Calculated properties

Co2Si-type Pd2Sn, gold on the tin site, 1 in every 8 substituted | r²SCAN | cell parameter a 5.700 Å | unit cell dimension b 4.259 Å | c lattice constant 8.241 Å | average distance from the dopant site to its 10 nearest neighbors 2.832 Å | volume change per atom -0.804 %
ScIrGa2, (110) film, with a thickness of about 8 Å, orientation given in the ordered crystal's own axes | mBEEF | work function 3.68 eV
BaCa3Mg4P4H4 (I4mm) | r²SCAN | harmonic mean of the directional hole effective masses 1.093 mₑ | E_mix (ref. BaMgPH and CaMgPH, both P4/nmm) 12.87 meV per atom
TiSn3S7Se (Pm), sheet, 1 layer | r2SCAN+D3(BJ) | E_f -0.69 eV/atom
Cu2CdGeTe4 (I-42m) | HSE | theoretical highest occupied to lowest unoccupied eigenvalue gap 0.709 eV
SrZnGa (Imm2, No. 44), (100) surface plane, 9.2 Å slab | PET-OMat-S (machine-learned potential) | surface energy γ 0.68 J m-2
TaVO5 (Pnma, No. 62), silver on the vanadium site, 1 in every 4 substituted | r²SCAN (remark: doubtful) | theoretical widest band gap in the vicinity of the Fermi level 1.089 eV
La2InGe (Amm2, No. 38), neutral indium on the lanthanum site (next to 3 Ge and 4 In), supercell of 28 atoms | HSE12s | density of electronic states g(E) within roughly 0.4 eV on either side of the Fermi level 0.645 states/eV per atom
U2PN2 (P-3m1, No. 164) | GGA-PBEsol | atomic volume 15.5 Å3/atom
SnCuCr4Se8 (I-4m2), Te substituting for Se (next to 3 Cr and 1 Cu), 1 in 16 | GGA-PBEsol | density of electronic states g(E) within roughly 0.4 eV on either side of the Fermi level 0.255 states/eV per atom | spin polarisation in the vicinity of the Fermi level 38.05 % | net spin magnetisation per cell 22.73 Bohr magnetons | largest atomic spin magnetic moment 2.852 Bohr magnetons
huanzalaite (MgWO4), indium on the tungsten site, 1 in every 4 substituted | DD-r2SCANH | theoretical widest band gap in the vicinity of the Fermi level 1.744 eV | theoretical highest occupied to lowest unoccupied eigenvalue gap 1.283 eV | net spin magnetisation per cell 3 Bohr magnetons | largest atomic spin magnetic moment 0.853 Bohr magnetons; vs measured: undoped MgWO4 (wolframite, P2/c): band gap 4.06 eV (direct, optical absorption)
Ba3ScTi2O9 (P-3m1, No. 164), neutral vacant titanium site, 30-atom cell, chemical potentials of the pure elements | SOGGA (remark: doubtful: it includes the strain energy of another functional's geometry) | E_f 16.53 eV
Sn2PtSe4S2 (C2/m, No. 12) | LAK (remark: doubtful: it includes the strain energy of another functional's geometry) | E_mix (ref. Sn2PtS6 and Sn2PtSe6, both C2/m) 31.60 meV per atom
IrGe (Pnma) | HSE03 | density of electronic states g(E) within roughly 0.2 eV on either side of the Fermi level 0.455 states/eV per atom
Al2Ga4NP3As2 (Pm, No. 6) | PET-MAD-S 1.6 (machine-learned potential) | G_VRH 47.11 GPa | E_Hill 118.8 GPa | max. Γ phonon freq. (computed cell) 639.4 1/cm | E_mix (ref. Ga6NP3As2 and Al6NP3As2, both Pm) 0.927 meV per atom | VRH Poisson's ratio 0.261 | Vickers hardness predicted by an empirical model 7.114 GPa
HfPtPd2 (I4/mmm, No. 139), (100) surface plane, 9.9 Å slab | r²SCAN | density of electronic states g(E) within roughly 0.2 eV on either side of the Fermi level 0.345 states/eV per atom
Ca2PtAu (P4/mmm, No. 123), indium on the gold site, 1 in every 8 substituted | BEEF-vdW (remark: doubtful: it includes the strain energy of another functional's geometry) | substitution energy 0.96 eV
ε-Fe3Ge | HSE (remark: doubtful: the cells may differ in a second way, such as a distortion that only some of them made, so their differences needn't come from the stated change) | density of electronic states g(E) within roughly 0.4 eV on either side of the Fermi level 0.335 states/eV per atom | spin polarisation in the vicinity of the Fermi level -35.77 % | largest atomic spin magnetic moment 3.104 Bohr magnetons; vs measured: ordered moment 2 μB (hexagonal kagome, Mn3Sn type, for Fe)
La4CuZn (P4/mmm, No. 123) | MACE-MPA-0 (machine-learned potential) | bulk modulus B 33 GPa
Ga3Al2As5 (I-4m2), (100) surface, 4.0 Å film | HSE | theoretical bandgap energy 2.45 eV; vs measured: Al0.40Ga0.60As (alloy, F-43m): band gap 1.92 eV (film, 296 K, band-edge photoluminescence peak energy, composition by AES)
La2ScPd4Sb3 (P-4m2, No. 115) | SCAN | density of electronic states g(E) within roughly 0.4 eV on either side of the Fermi level 0.486 states/eV per atom
Ba2MgPtO6 (Fm-3m, No. 225), neutral vacant oxygen site, 30-atom cell, chemical potentials of the pure elements | HSE (remark: doubtful: it includes the strain energy of another functional's geometry) | E_f 0.26 eV
TaTi6Nb5Al12 (I4mm) | HSE | density of electronic states g(E) within roughly 0.4 eV on either side of the Fermi level 0.473 states/eV per atom
MnCo7 (Fm-3m), neutral Co vacancy (next to 12 Co), 32-atom cell | GGA-PBEsol | mean outward relaxation of the nearest neighbours around the defect -0.037 Å | largest atomic shift in the host crystal 0.037 Å